r2SCAN+rVV10 gives Zr$_{3}$S$_{2}$SeTe$_{3}$ [R3] a volume of 27.5 Å³ per atom.
DFT-LDA predicts that Tl2ICl [Amm2] (+1% biaxial strain in the (001) plane) has a volume of 32.0 Å³ per atom.
DFT (r2SCAN) gives Ca$_{5}$TeSe$_{4}$ [Immm] a volume of 27.4 Å³ per atom.
r2SCAN+SOC predicts that Ga$_{4}$N$_{2}$PAs [P3m1] has a volume of 16.1 Å³ per atom.
In the lab, Zn2Ge3O8 (P4332) shows a volume of 10.65 Å³/atom (diffraction). DFT (PBEsol) gives Zn$_{2}$Ge$_{3}$O$_{8}$ [C2/m] a volume of 10.4 Å³ per atom.
MACE-MPA-0 (machine-learned potential) predicts that ZnIn$_{4}$P$_{4}$S [R3m] has a volume of 25.6 Å³ per atom.
PET-OMat-S+D3(BJ) (machine-learned potential) predicts that MgCd$_{2}$Hg$_{2}$Te$_{5}$ [R3m] (+2% biaxial strain parallel to (0001)) has a volume of 35.3 Å³ per atom.
SG4 predicts that Nb$_{2}$Co$_{2}$NiAl [P2/m] has a volume of 13.1 Å³ per atom.
In the lab, MgO (Fm-3m) shows a volume of 9.34 Å³/atom (296 K, diffraction). hybrid DFT (HSE06) gives MgO [I4/m] a volume of 14.0 Å³ per atom.
optPBE-vdW predicts that SOF$_{2}$ [P1] has a volume of 16.9 Å³ per atom.
PET-MAD-S 1.6 (machine-learned potential) predicts that NaBaIrH$_{6}$ [F$\bar{4}$3m] has a volume of 13.2 Å³ per atom.
DFT (r2SCAN) gives Ag$_{2}$SnSSe$_{2}$ [Cmc2$_{1}$] a volume of 26.6 Å³ per atom.
SevenNet-l3i5 (machine-learned potential) predicts that Mo4CuAl3 [P3m1] has a volume of 15.7 Å³ per atom.
PET-MAD-S 1.6 (machine-learned potential) predicts that PtRh$_{2}$Zn [Cmmm] has a volume of 14.0 Å³ per atom.
DFT (r2SCAN) predicts that Ga2CS [I-42d] (remark: doubtful: two programs disagree under PBEsol) has a volume of 15.8 Å³ per atom.
DFT (r2SCAN) gives YZrIr$_{2}$Al [I$\bar{4}$m2] (ε_[001] = +2.4%, uniaxial) a volume of 20.0 Å³ per atom.
As measured, unstrained Bi2O3 (P-421c) has a volume of 16.88 Å³/atom (diffraction). hybrid DFT (HSE06) gives HP-Bi$_{2}$O$_{3}$ (+1.6% biaxial strain parallel to (0001)) a volume of 16.8 Å³ per atom.
Stillinger-Weber (force field) predicts that Cd$_{4}$Zn$_{3}$S$_{6}$Se [R3m] has a volume of 22.9 Å³ per atom.
WC gives CaAu$_{4}$Ag$_{2}$ [I4/mmm] a volume of 19.3 Å³ per atom.
r2SCAN+D3(BJ)-ATM predicts that Zr$_{3}$TaC$_{2}$N$_{2}$ [R$\bar{3}$m] (-3% biaxial strain parallel to (0001)) has a volume of 11.5 Å³ per atom.
DFT (PBEsol) predicts that Ag$_{3}$AuAl [Cm] has a volume of 16.4 Å³ per atom.
PET-OMat-S+D3(BJ) (machine-learned potential) gives Ga$_{2}$AlAs$_{3}$ [I$\bar{4}$m2] (under 1.5 GPa) a volume of 22.4 Å³ per atom.
In the lab, unstrained Bi4Se3 (R-3m) shows a volume of 30.08 Å³/atom (diffraction). GFN1-xTB (tight binding) gives laitakarite (Bi$_{4}$Se$_{3}$) (+2% biaxial strain parallel to (0001)) a volume of 27.7 Å³ per atom.
Experiment gives AgF (Fm-3m) a volume of 14.89 Å³/atom (diffraction). WC predicts that AgF [P6$_{3}$/mmc] has a volume of 13.6 Å³ per atom.